Calculated properties

Zn3PCl2I (Pm, #6) by DD-RSH-CAM -> calculated lowest direct band-gap energy E_dir 3.645 eV
CsMg4PAs2 (P4/mmm) by HSE06 -> calculated lowest direct band-gap energy E_dir 1.998 eV
ordered Cd0.8Zn0.2Te (I-4m2, #119) by rev-vdW-DF2 -> calculated lowest direct band-gap energy E_dir 0.511 eV [experiment: Cd0.8Zn0.2Te (alloy, F-43m): optical gap 1.57 eV (300 K, transmission cut-on energy, optical transmission)]
Pb2MgSnSe4 (P2/m, #10), +2.25% uniaxial strain along [010] by HSE06 -> calculated lowest direct band-gap energy E_dir 0.230 eV
magnesium germanium nitride (R-3m, #166), -3% biaxial strain in the (10-10) plane, other dimensions held by r²SCAN -> calculated lowest direct band-gap energy E_dir 3.919 eV [experiment: MgGeN2 (Pna21): band gap 4.28 eV (film, optical transmittance)]
Mg4CdO5 (I4/m), on the lattice of Mg4ZnO5 by DD-RSH-CAM -> calculated lowest direct band-gap energy E_dir 7.214 eV
LaScCS (R3m, #160), on the lattice of YScCS by HSE06 -> calculated lowest direct band-gap energy E_dir 0.764 eV
ordered Ba0.75Sr0.25C2 (C2, #5), +1.8% shear strain between [100] and [010] by r²SCAN+SOC -> calculated lowest direct band-gap energy E_dir 2.654 eV
Ga3AlNAs3 (Pmm2) by MS-PBEl -> calculated lowest direct band-gap energy E_dir 0.277 eV
ordered ZnS0.5Te0.5 (R3m, #160), +2% biaxial strain in the (10-10) plane by PBEsol (remark: doubtful: the gap is so narrow that the bands may be crossed or inverted) -> calculated lowest direct band-gap energy E_dir 0.053 eV
HgF (I4/mmm) by r²SCAN+D4 -> calculated lowest direct band-gap energy E_dir 2.727 eV
Hf2TiSe4S2 (C2/m, #12) by HSE06+D3(BJ) -> calculated lowest direct band-gap energy E_dir 0.861 eV
TiSi2C3 (P3m1, #156) by HSE06 -> calculated lowest direct band-gap energy E_dir 2.016 eV
B6PAs3Sb2 (P3m1, #156) by HISS -> calculated lowest direct band-gap energy E_dir 2.240 eV
Al7P2AsSb4 (R3m), on the lattice of Ga7P2AsSb4 by r²SCAN0 -> calculated lowest direct band-gap energy E_dir 1.968 eV
LiAgSc2Se3Te (P1, #1) by PBE0 -> calculated lowest direct band-gap energy E_dir 3.560 eV
Cs2SrPbCl6 (Fm-3m, #225) by WC -> calculated lowest direct band-gap energy E_dir 4.160 eV
AlBP2 (R3m, #160), +2% uniaxial strain along [0001], other dimensions held by r²SCANh -> calculated lowest direct band-gap energy E_dir 2.442 eV, strain-induced change in total energy 5.662 meV/atom, longitudinal stress in uniaxial tension (+) or compression (−) 5.696 GPa
CdZn4STe4 (I-4, #82), on the lattice of MgZn4STe4 by HSE06 -> calculated lowest direct band-gap energy E_dir 2.121 eV
ScInAl2N4 (P-4m2), +2.4% biaxial strain in the (100) plane by LDA -> calculated lowest direct band-gap energy E_dir 1.635 eV
CaClI (C2/m), +3% uniaxial strain along [001], other dimensions held by GW (G0W0@HSE06) -> calculated lowest direct band-gap energy E_dir 6.632 eV
InGa3Te2S2 (P3m1, #156), at 1.5 GPa by PBE0-1/3 -> calculated lowest direct band-gap energy E_dir 1.853 eV
Li4H2O2BrCl (Pm, #6) by HSE06 -> calculated lowest direct band-gap energy E_dir 5.165 eV
PtN2O2 (R-3m), +4.5% biaxial strain in the (0001) plane by HSE06+D3 -> calculated lowest direct band-gap energy E_dir 3.428 eV, strain-induced change in total energy 44.00 meV/atom, half-trace of the in-plane stress tensor (compression negative) 11.08 GPa
1T-HfSe2 (P-3m1), +1.2% shear strain between [1-100] and [11-20] by r²SCANh -> calculated lowest direct band-gap energy E_dir 2.226 eV [experiment: unstrained HfSe2 (1T, P-3m1): smallest direct gap 2.02 eV (reflectivity)]
Au2BrI (P-421m), -0.5% uniaxial strain along [110] by rVV10 -> calculated lowest direct band-gap energy E_dir 1.268 eV
Ga4P2AsSb (P3m1, #156) by HSE06 -> calculated lowest direct band-gap energy E_dir 0.337 eV
monoclinic nickel diphosphide, +3% biaxial strain in the (010) plane, other dimensions held by HSE06 (remark: doubtful: the k-points may have missed a band edge, or a crossing of bands) -> calculated lowest direct band-gap energy E_dir 1.457 eV [experiment: unstrained NiP2 (C2/c): optical gap 0.73 eV (298 K)]
Pb2CaMoO6 (C2/m, #12) by HISS -> calculated lowest direct band-gap energy E_dir 3.377 eV, hole effective mass (harmonic mean over directions) 0.651 mₑ, VRH shear modulus G 43.82 GPa, VRH Young's modulus 115.0 GPa, Poisson's ratio (Voigt–Reuss–Hill average) 0.313, longitudinal wave velocity of the polycrystalline aggregate 4.581 km/s
rutile-type zirconia, +2% biaxial strain in the (001) plane by TASK -> calculated lowest direct band-gap energy E_dir 4.749 eV [experiment: unstrained ZrO2 (monoclinic, P21/c): smallest direct gap 5.3 eV (electron energy loss spectroscopy)]
In3GaAl2Sb6 (P3m1, #156) by HSE06 -> calculated lowest direct band-gap energy E_dir 0.427 eV
B4NP2As (Cm, #8) by TPSSh -> calculated lowest direct band-gap energy E_dir 1.534 eV